Calculated properties

## BiPtI (space group No. 216)
HSE06 hybrid DFT results
calculated band gap: 1.15 eV

## SrCaCu2P2 (space group No. 194)
HSE06 hybrid DFT results
cell volume per atom: 19.8 Å3/atom

## IrTeI (space group P21/c)
r2SCAN+rVV10 results
cell volume per atom: 27.3 Å3/atom

## SiH2F2 (space group P41212)
r2SCAN+D4 results
theoretical density: 1.65 g/cm^3
energy above the lowest-energy combination of other phases: 20 meV per atom

## SrIn2As2 (space group No. 194)
HSE06 hybrid DFT results
calculated band gap: 0.27 eV

## Cr3SeCl7 (space group P3m1)
r2SCAN+rVV10 results
E_f: -1.47 eV per atom

## trippkeite CuAs2O4
r2SCAN meta-GGA results
maximum on-site magnetic moment: 0.69 μ_B
magnetization: 0.11 T
energy of the lowest non-ferromagnetic order relative to the ferromagnetic state: 1 meV per magnetic atom
observed: net moment 0.15 μB/atom (at 1.85 K, by SQUID magnetometry, on randomly oriented crystals)

## vacancy-ordered double perovskite Cs2TeBr6, start: r²SCAN
G₀W₀@r2SCAN results
minimum direct band gap Eg (G0W0 on r2SCAN): 3.69 eV
r2SCAN-based G0W0 direct–fundamental gap difference: 0.34 eV

## Mn2Zn4As2Te3 (space group No. 119)
HSE06 hybrid DFT results
calculated band gap: 1.35 eV

## CuHS (space group No. 19)
HSEsol results
total magnetic moment per atom: 0.00 μB/atom

## NaLaTc2O6 (space group R-3)
r2SCAN+rVV10 results
theoretical density: 6.33 g/cm^3
energy above the lowest-energy combination of other phases: -35 meV per atom
cohesive energy (E_coh): 5.92 eV per atom

## CuB3As2S2 (space group No. 115)
r2SCAN meta-GGA results
E_f: -0.20 eV per atom

## Lu4B2O9 (space group P1)
HSE06 hybrid DFT results
cell volume per atom: 12.1 Å3/atom

## Zr3Ta2Ge3B (space group P63/mcm)
a learned potential, which relaxed it where DFT didn't results
average atomic volume at the MLIP-relaxed geometry: 16.47 Å3/atom
formation energy from geometry optimization with a machine learning interatomic potential alone: -0.808 eV per atom
ML-potential energy above competing phases at the potential's own optimised structure: 37 meV per atom

## MnCo3 (space group No. 225)
r2SCAN meta-GGA results
maximum on-site magnetic moment: 3.36 μ_B
magnetization: 2.30 T
modulus of the electron spin polarization P(EF): 55 %
energy of the lowest non-ferromagnetic order relative to the ferromagnetic state: 218 meV per magnetic atom
observed: Co0.75Mn0.25 (alloy, Fm-3m): ordered moment 0.6 μB (for Co, average moment), saturation moment per atom 0.5 μB (magnetisation)

## Bi3O3(OH)F2 (space group No. 1)
G0W0 with spin-orbit coupling results
calculated band gap: 4.35 eV

## BiZnO2I (space group P4mm)
DFT (PBE) results
cell volume per atom: 21.3 Å3/atom

## NaNi3ScO5 (space group No. 10)
r2SCAN meta-GGA results
theoretical density: 5.39 g/cm^3
energy above the lowest-energy combination of other phases: 31 meV per atom
cohesive energy (E_coh): 5.24 eV per atom

## LuScO3 (space group No. 62)
DFT (PBE) results
cell volume per atom: 12.2 Å3/atom

## CsPbSb (space group No. 44)
DFT (PBEsol) results
cell volume per atom: 39.0 Å3/atom

## W2OsBe3 (space group No. 194)
DFT (PBE) results
cell volume per atom: 11.8 Å3/atom

## Cs3Er2Sb3 (space group No. 63)
r2SCAN meta-GGA results
cell volume per atom: 44.2 Å3/atom

## KTlCl2 (space group No. 123)
r2SCAN+rVV10 results
cell volume per atom: 26.7 Å3/atom

## RbLiHg2Br6 (space group No. 1)
r2SCAN+rVV10 results
total magnetic moment per atom: 0.00 μB/atom

## beta-Mn2V2O7
r2SCAN+U results
total magnetic moment per atom: 0.91 μB/atom

## Fe2CoRh (space group P4/mmm)
DFT (PBE) results
calculated band gap: 0.00 eV

## CsMo3Te6 (space group No. 2), non-spin-polarized
r2SCAN+rVV10 results
theoretical density: 6.04 g/cm^3
cohesive energy (E_coh): 3.83 eV per atom
electronic density of states at the Fermi level N(EF): 0.179 per eV per atom

## Sm2RhAg (space group No. 225)
DFT (PBE) results
theoretical density: 9.11 g/cm^3
energy above the lowest-energy combination of other phases: 31 meV per atom
electronic density of states at the Fermi level N(EF): 0.72 per eV per atom

## VIBr2 (space group No. 63)
r2SCAN+rVV10 results
remark: the magnetic order is undecided
maximum on-site magnetic moment: 1.85 μ_B
magnetization: 0.19 T
energy of the lowest non-ferromagnetic order relative to the ferromagnetic state: 3 meV per magnetic atom

## TiAs (space group No. 225)
DFT (PBE) results
E_f: -0.83 eV per atom
observed: TiAs (P63/mmc): formation enthalpy -35.8 kcal/mol (298 K)

## Na2Nb3Tc3Te6 (space group No. 174)
r2SCAN+rVV10 results
total magnetic moment per atom: 0.00 μB/atom

## Na2Ba2OTe2 (space group No. 139)
r2SCAN+rVV10 results
total magnetic moment per atom: 0.00 μB/atom